| Crystal | Space group | System | Functional | Volume [Å3/atom] | lab value |
|---|---|---|---|---|---|
| Zn4TeSSe2 | Cm | - | PET-OMat-S (machine-learned potential) | 24 | - |
| hexagonal CuZnAs | P63mc, no. 186 | (11-20) plane strained biaxially by -3% | DFT-PBEsol | 17 | - |
| rhombohedral SiSb | R3m, no. 160 | - | r²SCAN+D3(BJ) | 28 | - |
| hexagonal AgCuIn | P-6m2, no. 187 | - | PET-MAD-S 1.6 (machine-learned potential) | 17 | - |
| KMoOsO6 | P312 | - | DFT-r2SCAN | 15 | - |
| cubic perovskite PbZrO3 | - | - | r²SCAN+rVV10 | 14 | PbZrO3 (Pbam): volume = 14.27 Å³/atom (100 K, diffraction) |
| L12 VPd3 | - | (001) plane strained biaxially by -0.5% | AM05 | 14 | unstrained VPd3 (I4/mmm): volume = 14.34 Å³/atom (diffraction) |
| tetragonal Co2AuSn | P4/mmm, no. 123 | (100) plane strained biaxially by -2% | DFT (LDA) | 13 | - |
| orthorhombic HgCd2SSe2 | Imm2, no. 44 | - | BEEF-vdW | 30 | - |
| SbIn3Te6 | P21/m | - | DFT-PBEsol | 32 | - |
| HfVNi4 | Pmmn | - | DFT-PBEsol | 12 | - |
| trigonal Sn3Ge2Pb7 | P3m1, no. 156 | - | DFT-r2SCAN | 37 | - |
| monoclinic C4H10N4O2 | P21/c, no. 14 | - | rVV10 | 8 | volume = 8.16 Å³/atom (173 K, diffraction) |
| orthorhombic Hf2SnO | Fdd2, no. 43 | under 8 GPa | PET-OMat-S (machine-learned potential) | 17 | - |
| hexagonal Xe | P63/mmc, no. 194 | under 8 GPa | r²SCAN+D3(BJ) | 37 | - |
| monoclinic Si2CGe | Cm, no. 8 | (001) plane strained biaxially by +1.5% | PET-OMat-S (machine-learned potential) | 16 | - |
| Mg2CdHgSe4 | I-42m | - | DFT-HSE06 | 28 | - |
| layered perovskite Sr2Nb2O7 | Cmc21, no. 36 | [100] axis strained uniaxially by -3% | DFT-PBEsol | 14 | unstrained Sr2Nb2O7 (Cmc21): volume = 13.58 Å³/atom (diffraction) |
| trigonal LuCuHgAs2 | P3m1, no. 156 | - | PET-MAD-S 1.6 (machine-learned potential) | 22 | - |
| orthorhombic GaVO4 | Cmmm, no. 65 | - | DFT (LDA) | 10 | - |
| trigonal Mg3HfRh8 | P3m1, no. 156 | - | AM05 | 15 | - |
| KNbO3 | Amm2 | - | DFT-r2SCAN | 13 | volume = 12.94 Å³/atom (diffraction) |
| monoclinic Mg2HfO4 | C2/m, no. 12 | - | TPSS | 13 | - |
| Ba2ZnP2 | Cmc21 | - | DFT-r2SCAN | 30 | - |